{"compound": "DyFePt4", "space_group": "P-6m2", "method": "PBE", "net magnetic moment μ [μ_B/atom]": 1.26}
{"compound": "MoSn2S6", "space_group": "C2/m", "system": "-1.2% biaxial strain in the (001) plane", "method": "HSE06", "net magnetic moment μ [μ_B/atom]": 0.22}
{"compound": "vanadium(IV) selenide", "system": "2D sheet, -1.5% uniaxial strain along a shortest lattice vector", "method": "PBEsol", "remark": "doubtful", "net magnetic moment μ [μ_B/atom]": 0.19}
{"compound": "Mn6PbGaC2", "space_group": "P4/mmm", "method": "PBEsol", "net magnetic moment μ [μ_B/atom]": 0.88}
{"compound": "MoCo2", "space_group": "P63/mmc", "system": "on the lattice of TaCo2", "method": "WC", "net magnetic moment μ [μ_B/atom]": 0.58}
{"compound": "Sc2MnS4Cl2", "space_group": "I4/mmm", "system": "+0.75% shear strain between [110] and [001]", "method": "PBE", "net magnetic moment μ [μ_B/atom]": 0.33}
{"compound": "MnTi2S2Se2", "space_group": "C2/m", "method": "revPBE", "net magnetic moment μ [μ_B/atom]": 0.48}
{"compound": "Fe2Ni3", "space_group": "R-3m", "method": "PBEsol", "remark": "doubtful", "net magnetic moment μ [μ_B/atom]": 1.35, "measured": "Fe0.4Ni0.6 (alloy, Fm-3m): saturation moment per atom = 1.5 μB (magnetisation)"}